DFT results

Crystal; Space group; Case; Functional; Volume per atom [Å³/atom]; measured
GeO2; I-4m2; -; GGA-PBE; 25.8; GeO2 (P42/mnm): volume 9.23 Å³/atom (diffraction)
tetragonal FePd5Si (iron palladium silicide); P4/mmm; -; r2SCAN meta-GGA; 14.8; -
Th(PO4)I; Pca21; -; r2SCAN+rVV10; 19.9; -
triclinic VCl3 (vanadium chloride); P-1; -; r2SCAN+U; 24.7; VCl3 (R-3): volume 22.62 Å³/atom (diffraction)
tetragonal intermetallic LiPdCuAu; P4/nmm; spin polarisation off; r2SCAN meta-GGA; 13.9; -
zinc-blende CdSe; F-43m; no spin; r2SCAN+rVV10; 28.4; CdSe (P63mc): volume 28.05 Å³/atom (diffraction)
triclinic PtSbF8; P-1; -; r2SCAN meta-GGA; 14.8; -
Li2ZnGe3; P63mc; -; GGA-PBE; 17.8; -